First-principles data

ordered InP₀.₄As₀.₄Sb₀.₂ (Cm), uniaxial [100] strain of -0.8% | HISS+SOC | volume per atom 27.8 Å³/atom
InTa₃ (P4/mmm) | HSE06 | incompressibility 171 GPa
GaAgZr (Amm2) | PET-OMat-S (machine-learned potential) | incompressibility 105 GPa
ZrLi₂AgNaO₄ (Cm) | r2SCAN | highest Γ-point phonon frequency of the simulation cell 624.9 cm^-1
Cr₃Si (trichromium silicide) (Fm-3m), uniaxial [001] strain of -0.8% | PBEsol | volume per atom 11.2 Å³/atom [measured: unstrained Cr3Si (Pm-3n): volume 11.81 Å³/atom (diffraction)]
ZnYCa (I4mm) | PBEsol (remark: without LO-TO splitting) | highest phonon wavenumber at q = 0 (without LO–TO splitting) 166 cm^-1
NiGe₂ (nickel digermanide) (Fm-3m) | HSE06 | volume per atom 15.3 Å³/atom
NiAs-type MgTe (P63/mmc), +0.5% biaxial strain in the (0001) plane | PET-MAD-S 1.6 (machine-learned potential) | volume per atom 26.5 Å³/atom [measured: unstrained MgTe (P63mc): volume 33.00 Å³/atom (diffraction)]
Y₂MgSiO₆ (R-3) | PBEsol | static dielectric constant κ 28.4
CrInO₂ (R-3m), (11-20)-plane biaxial strain: +0.5% | HSE06 | volume per atom 12.7 Å³/atom
ZrBi₂SrO₆ (R3) | PBEsol | static dielectric constant κ 37.6
Hf6VMoSi4 (C2/m) | MS0 | enthalpy of mixing ΔH_mix from the Cmmm end members Hf₃MoSi₂ and Hf₃VSi₂ 2.807 meV atom⁻¹